{"formula": "fct iron platinum", "case": "[100] axis strained uniaxially by +3%", "xc": "PBEsol", "density of states within about 0.2 eV of the Fermi level [states/eV per atom]": 0.683, "mean Fermi velocity [10⁵ m/s]": 4.844, "spin polarisation near the Fermi level [%]": -40.83, "largest spin moment on one atom [μB]": 2.943, "uniaxial stress, positive in tension [GPa]": 8.250, "experimental value": "FePt (P4/mmm): ordered moment 2.8 μB (for Fe, by neutron diffraction, on a bulk sample)"}
{"formula": "Sc2SeTe2", "sg": "R-3m", "case": "+1.5% shear strain between [1-100] and [11-20]", "xc": "r2SCAN+rVV10", "calculated band gap [eV]": 0.38}
{"formula": "monoclinic Ga2S3", "sg": "Cc", "xc": "r2SCAN+D4", "mean electronic relative permittivity": 5.461, "long-wavelength refractive index (mean over directions)": 2.337, "experimental value": "Ga2S3 (γ, F-43m): electronic permittivity 5.8 (298 K, infrared reflectivity)"}
{"formula": "Al3Co4Ge", "sg": "No. 123", "case": "-3% equibiaxial strain in (001)", "xc": "r2SCAN", "remark": "doubtful", "energy relative to the unstrained cell [meV/atom]": 20.09, "mean in-plane stress, positive in tension [GPa]": -9.581}
{"formula": "Sn2HfSc3N2", "sg": "No. 156", "xc": "WC", "remark": "doubtful: it includes the strain energy of another functional's geometry", "formation energy [eV/atom]": -1.38}
{"formula": "Cu2Mg2Ba3P4", "sg": "No. 164", "xc": "MACE-MPA-0 (machine-learned potential)", "remark": "without LO-TO splitting", "highest zone-center phonon [cm-1]": 300}
{"formula": "NiCo3Si8", "sg": "No. 221", "case": "+4.5% equibiaxial strain in (110)", "xc": "HISS", "calculated band gap [eV]": 0.00}
{"formula": "NiIr5", "sg": "P-6m2", "case": "on the lattice of NiCu5", "xc": "vdW-DF-cx", "density of states within about 0.2 eV of the Fermi level [states/eV per atom]": 0.981}
{"formula": "Sn2AlNaO6", "sg": "No. 146", "xc": "HSE06", "formation energy [eV/atom]": -2.01}
{"formula": "CuNiSrSi", "sg": "No. 160", "xc": "r2SCAN", "density [g/cm³]": 5.233, "mean distance to the nearest neighbour [Å]": 2.522, "lattice constant a [Å]": 4.062, "lattice constant c [Å]": 15.85, "mean distance from the Si site to its 6 nearest neighbours [Å]": 2.375}
{"formula": "monoclinic Nb6C5", "sg": "C2/m", "xc": "PBEsol", "volume [Å³/atom]": 12.0, "experimental value": "volume 12.00 Å³/atom (diffraction)"}
{"formula": "nitrogen dioxide", "sg": "No. 204", "case": "under 2 GPa", "xc": "DD-RSH-CAM", "calculated band gap [eV]": 7.49}